{"formula": "AlB2-type chromium diboride", "xc": "BEEF-vdW", "remark": "doubtful", "volume [Å³ per atom]": 7.7, "expt.": "volume 7.82 Å³/atom (diffraction)"}
{"formula": "CuLiLa2Sr2S2Te4", "sg": "C2/m", "case": "superlattice with 2/2 periodicity", "xc": "DFT (r2SCAN)", "volume [Å³ per atom]": 29.1}
{"formula": "TiSeS", "sg": "P-4m2", "case": "2 + 2 superlattice", "xc": "DFT (r2SCAN)", "volume [Å³ per atom]": 21.1}
{"formula": "CsKBa2Sb2", "sg": "P-6m2", "case": "2 + 2 superlattice", "xc": "PET-OMAD-S+D3(BJ) (machine-learned potential)", "volume [Å³ per atom]": 36.5}
{"formula": "EuFCl", "sg": "P4/nmm", "xc": "SevenNet-0 (machine-learned potential)", "volume [Å³ per atom]": 20.1}
{"formula": "LaOH", "sg": "F-43m", "xc": "DFT (PBEsol)", "volume [Å³ per atom]": 14.8}
{"formula": "Cu4PtNiLa2", "sg": "Pc", "case": "superlattice with 2/2 periodicity", "xc": "DFT (PBEsol)", "volume [Å³ per atom]": 18.2}
{"formula": "In3AuPd", "sg": "P2/m", "case": "superlattice with 1/1 periodicity", "xc": "PET-OMat-S (machine-learned potential)", "volume [Å³ per atom]": 22.0}
{"formula": "ZnMgO2", "sg": "P3m1", "case": "superlattice with 1/1 periodicity", "xc": "PET-OMat-S+D3(BJ) (machine-learned potential)", "volume [Å³ per atom]": 12.0}
{"formula": "AlNiCoTa", "sg": "F-43m", "case": "superlattice with 1/1 periodicity", "xc": "hybrid DFT (HSE06)", "volume [Å³ per atom]": 12.8}
{"formula": "GaPtMg", "sg": "P63/mmc", "xc": "DFT (PBEsol)", "volume [Å³ per atom]": 16.0}
{"formula": "Ni4Mn2NbTa", "sg": "P4/mmm", "case": "superlattice with 1/1 periodicity", "xc": "DFT (r2SCAN)", "volume [Å³ per atom]": 12.7}
{"formula": "ScLuNAs", "sg": "P21/m", "case": "superlattice with 2/2 periodicity", "xc": "PET-OMat-S (machine-learned potential)", "volume [Å³ per atom]": 16.7}
{"formula": "NbMgCaN3", "sg": "C2", "xc": "DFT (PBEsol)", "volume [Å³ per atom]": 13.8}
{"formula": "NbScN2", "sg": "P63/mmc", "xc": "PET-OMat-S (machine-learned potential)", "volume [Å³ per atom]": 11.0}
{"formula": "La2CuAuIn2Ga4", "sg": "Pmm2", "case": "2 + 2 superlattice", "xc": "DFT (PBEsol)", "volume [Å³ per atom]": 20.8}
{"formula": "Zr6CdIn", "sg": "Pm-3", "case": "1 + 1 superlattice", "xc": "DFT (r2SCAN)", "volume [Å³ per atom]": 22.3}
{"formula": "NbSiC2", "sg": "Pmc21", "xc": "DFT (r2SCAN)", "volume [Å³ per atom]": 11.8}
{"formula": "BaSrFe2Co2P4", "sg": "C222", "case": "2 + 2 superlattice", "xc": "SOGGA", "volume [Å³ per atom]": 16.3}
{"formula": "Ti2PbBaO6", "sg": "P4mm", "case": "superlattice with 2/2 periodicity", "xc": "DFT (PBEsol)", "volume [Å³ per atom]": 12.5}
{"formula": "BiEr2Se", "sg": "R-3m", "xc": "hybrid DFT (HSE06)", "volume [Å³ per atom]": 26.8}
{"formula": "MgMo3", "sg": "Pm-3n", "xc": "PET-OMat-S (machine-learned potential)", "volume [Å³ per atom]": 15.9}
{"formula": "antiperovskite SnSr3O", "xc": "MACE-MPA-0 (machine-learned potential)", "volume [Å³ per atom]": 27.5}
{"formula": "AgTi", "sg": "Pmma", "xc": "hybrid DFT (HSE06)", "volume [Å³ per atom]": 17.4, "expt.": "AgTi (P4/mmm): volume 17.17 Å³/atom (diffraction)"}
{"formula": "RuNiSrSi2", "sg": "I-4m2", "xc": "SevenNet-0 (machine-learned potential)", "volume [Å³ per atom]": 17.9}
{"formula": "AuLiSe", "sg": "Cmcm", "xc": "DFT (PBEsol)", "remark": "doubtful: it relaxed to a cell whose proportions differ from the given one's by over 8%", "volume [Å³ per atom]": 24.5}
{"formula": "Mn2WReTa4", "sg": "Pmm2", "xc": "DFT (PBEsol)", "volume [Å³ per atom]": 15.1}
{"formula": "W2NbTiC3", "sg": "P2/m", "case": "superlattice with 2/2 periodicity", "xc": "PET-MAD-S 1.6 (machine-learned potential)", "volume [Å³ per atom]": 11.5}
{"formula": "PbCsP", "sg": "R3m", "xc": "DFT (PBEsol)", "volume [Å³ per atom]": 34.5}
{"formula": "Mg2C3", "sg": "C2/m", "xc": "DFT (PBEsol)", "volume [Å³ per atom]": 10.8}
{"formula": "GaAlSe3", "sg": "Pmm2", "case": "superlattice with 2/2 periodicity", "xc": "PET-MAD-S 1.6 (machine-learned potential)", "volume [Å³ per atom]": 25.3}
{"formula": "Ba2Cu2BiAs", "sg": "P-3m1", "case": "2 + 2 superlattice", "xc": "PET-MAD-S 1.6 (machine-learned potential)", "volume [Å³ per atom]": 28.0}